1. thallium molybdenum oxide (Tl$_{2}$Mo$_{2}$O$_{7}$) (space group P-1): DFT (r2SCAN) volume 17.0 Å3/atom
2. Rh-Ir-Pt compound Rh$_{3}$Ir$_{3}$Pt (space group R-3): DFT (r2SCAN) volume 14.1 Å3/atom
3. CuC$_{6}$O$_{4}$N$_{8}$H$_{4}$ (space group P-1): r2SCAN+rVV10 volume 10.7 Å3/atom; vs measured: volume 10.96 Å³/atom (123 K, diffraction)
4. Zr$_{4}$BBr$_{6}$ (space group Pbam): r2SCAN+rVV10 volume 26.2 Å3/atom